When NiAs-type aluminum phosphide in P6_3/mmc, #194 ((0001) plane strained biaxially by +1%, remaining dimensions unchanged) is calculated with PBEsol, the density of states N(E) averaged over approximately EF ± 0.2 eV is 0.160 states/eV per atom, the avg. Fermi velocity vF is 6.081 10⁵ m/s, the energy relative to the unstrained structure is 2.574 meV per atom and the average in-plane normal stress (+ tensile, − compressive) is 2.461 GPa.
We ran RPBE on MnRuO3 in R3c, #161 (remark: doubtful) and found that its density of states N(E) averaged over approximately EF ± 0.2 eV is 0.398 states/eV per atom, its spin polarisation near the Fermi level is 97.88 % and its maximum local spin moment is 3.526 μB.
When NbReS2Se2 in P-6m2, #187 is calculated with PBE+D3(BJ), the average volume per atom is 19.2 Å³ per atom.
When dhcp Al in P63/mmc (at 1.5 GPa) is calculated with PET-OMAD-S (machine-learned potential), the average volume per atom is 16.0 Å³ per atom. In experiments on Al (Fm-3m) at ambient pressure, the volume is 16.41 Å³/atom (diffraction).